hexagonal In$_3$BN$_4$ (space group P$\bar{6}$m2)
functional: RPA@r2SCAN
enthalpy of formation: 0.56 eV per atom

hexagonal FeCo$_4$Pt (space group P6/mmm)
functional: DFT (PBEsol)
near-Fermi-level density of states (DOS, window half-width ≈ 0.2 eV): 0.800 states/eV per atom
electron spin polarization in an energy window around E$_F$: -66.01 %
polycrystalline shear modulus in the Voigt-Reuss-Hill approximation: 90.14 GPa
Hill-averaged Young's modulus: 239.6 GPa
elastic modulus C$_{11}$: 413.5 GPa
elastic modulus C$_{12}$: 168.9 GPa

orthorhombic Fe$_6$In$_2$SnPb$_3$ (space group Imm2), P = 9 GPa
functional: optB86b-vdW
remark: not the ground state
near-Fermi-level density of states (DOS, window half-width ≈ 0.4 eV): 0.717 states/eV per atom
electron spin polarization in an energy window around E$_F$: -38.46 %
maximum local spin moment: 1.876 μ_B

orthorhombic NaBa$_2$Sr$_2$B$_3$N$_6$ (space group Fmmm)
functional: DFT (PBEsol)
electron band mass: 0.38 m_0

hexagonal NiAg$_3$ (space group P6$_3$/mmc)
functional: HSEsol
calculated E$_g$: 0.00 eV

hexagonal lead monosulfide (space group P6$_3$mc), (0001) in-plane biaxial strain of +2%, no out-of-plane cell relaxation
functional: rev-vdW-DF2
remark: doubtful: the gap is so narrow that the bands may be inverted
hole effective mass m$_h$* harmonically averaged over directions: 0.380 m_0
experimental value: unstrained PbS (halite, Fm-3m): hole mass 0.1 m_e (density-of-states)

rhombohedral Pb$_3$Si$_{13}$ (space group R3m), uniaxial strain ε = +3% along [0001]
functional: PET-OMAD-S (machine-learned potential)
volume: 23.5 Å3/atom

trigonal CrRhGa (space group P3m1)
functional: MACE-MPA-0 (machine-learned potential)
elastic modulus C$_{44}$: 60.52 GPa
Voigt-Reuss-Hill Poisson ratio ν$_{VRH}$: 0.317
polycrystalline longitudinal sound velocity: 5.184 km/s
transverse sound velocity v$_t$ of the polycrystalline aggregate: 2.682 km/s
Debye temperature derived from elastic moduli: 371.9 K

rhombohedral RuCo$_2$Ni$_2$Si$_{10}$ (space group R3m), uniaxial strain ε = +1.2% along [0001]
functional: SevenNet-l3i5 (machine-learned potential)
volume: 13.4 Å3/atom

Ni7Mg (space group Fm-3m)
functional: MS-B86bl
magnetic moment per atom: 0.49 μB/atom

monoclinic Fe$_2$Pt$_2$PdNi$_2$ (space group C2/m)
functional: BEEF-vdW
remark: doubtful: it includes the strain energy of another functional's geometry
enthalpy of formation: -0.09 eV per atom

monoclinic GaAlBSb$_3$ (space group Cc), ordered P1 structure with 71% unlike-atom pairs
functional: evGW0@r2SCAN
calculated E$_g$: 1.11 eV

monoclinic KBi$_2$NbO$_6$ (space group C2/m)
functional: DFT (PBEsol)
enthalpy of formation: -1.94 eV per atom

monoclinic C$_6$H$_4$Br$_2$O$_2$S (space group Pc), under biaxial strain of -2% in the (001) plane
functional: r2SCAN+D3(BJ)
a: 3.886 Å
lattice parameter b: 10.91 Å
cell parameter along the c axis: 9.773 Å
density ρ: 2.537 g cm⁻³
⟨d$_{NN}$⟩: 1.341 Å
shortest S–X distance (X in the first shell): 1.724 Å

trigonal In$_5$GaP$_6$ (space group P3m1)
functional: GW (G0W0@PBE)
calculated lowest direct bandgap: 1.101 eV

cubic RuNiPtTi (space group F$\bar{4}$3m)
functional: optB88-vdW+SOC
near-Fermi-level density of states (DOS, window half-width ≈ 0.2 eV): 1.450 states/eV per atom
maximum local spin moment: 0.395 μ_B
max. abs. orbital moment on a single atom: 0.025 μ_B

monoclinic SbSe$_2$ (space group C2/m)
functional: HSE06+D3(BJ)
calculated E$_g$: 1.20 eV

YSc3O6 (space group R-3)
functional: HSE06 hybrid DFT
a: 5.539 Å
cell parameter along the c axis: 14.87 Å
density ρ: 4.032 g cm⁻³
⟨d$_{NN}$⟩: 2.084 Å

rhombohedral Ga$_7$P$_4$As$_3$ (space group R3m)
functional: GW (G0W0@r2SCAN)
calculated E$_g$: 1.88 eV

N (space group Immm)
functional: LAK
median of the optical transition energies: 12.32 eV

P (space group P42/mnm)
functional: CHGNet 0.3.0+D3(BJ) (machine-learned potential)
volume: 17.8 Å3/atom
experimental value: P (Cmce): volume 19.03 Å³/atom (293 K, diffraction)

cubic NiCu (space group Pm$\bar{3}$m)
functional: r2SCAN meta-GGA
a: 2.797 Å
density ρ: 9.273 g cm⁻³
⟨d$_{NN}$⟩: 2.423 Å

sudburyite (palladium monoantimonide)
functional: DFT (PBEsol)
remark: doubtful: differences from other cells or methods may come from unequal k-meshes, smearings or other settings
polycrystalline shear modulus in the Voigt-Reuss-Hill approximation: 34.51 GPa
Hill-averaged Young's modulus: 94.61 GPa
elastic modulus C$_{11}$: 159.6 GPa
elastic modulus C$_{12}$: 114.4 GPa
elastic modulus C$_{13}$: 90.96 GPa
elastic modulus C$_{33}$: 187.7 GPa

rhombohedral TiTlBr$_6$ (space group R$\bar{3}$)
functional: SevenNet-l3i5 (machine-learned potential)
enthalpy of formation: -1.05 eV per atom

Hf2Pd2GaBi (space group P-4m2)
functional: DFT (PBEsol)
enthalpy of formation: -0.56 eV per atom

tetragonal Y$_2$W (space group I4/mmm), P = 8 GPa
functional: DFT (PBEsol)
remark: without LO-TO splitting
highest-frequency Γ mode without LO–TO splitting: 204 cm^-1

monoclinic HfZrSn$_2$S$_8$ (space group C2/m), under biaxial strain of +1.2% in the (001) plane
functional: DFT (PBEsol)
remark: doubtful: the gap is so narrow that the bands may be inverted
hole effective mass m$_h$* harmonically averaged over directions: 0.301 m_0

trigonal KIrS$_2$ (space group P$\bar{3}$m1)
functional: DFT (PBEsol)
elastic modulus C$_{33}$: 111.5 GPa
elastic modulus C$_{44}$: 31.02 GPa
Voigt-Reuss-Hill Poisson ratio ν$_{VRH}$: 0.273
polycrystalline longitudinal sound velocity: 4.646 km/s
transverse sound velocity v$_t$ of the polycrystalline aggregate: 2.598 km/s
Debye temperature derived from elastic moduli: 317.6 K

tetragonal La$_2$MoO$_6$ (space group I$\bar{4}$2m), P = 6 GPa
functional: HSE06 hybrid DFT
calculated E$_g$: 4.87 eV
experimental value: La2MoO6 (I-42m) at ambient pressure: band gap 3.65 eV (powder, absorption edge from reflection spectrum)

monoclinic Zn$_4$SeTe$_2$S (space group Cm), uniaxial strain ε = +0.8% along [001]
functional: DSH
calculated E$_g$: 2.09 eV

rhombohedral RhCu$_3$Al$_3$ (space group R3m)
functional: HSE06 hybrid DFT
calculated E$_g$: 0.00 eV

hexagonal W$_3$Se$_4$ (space group P6$_3$/m)
functional: r2SCAN+SOC
volume: 20.6 Å3/atom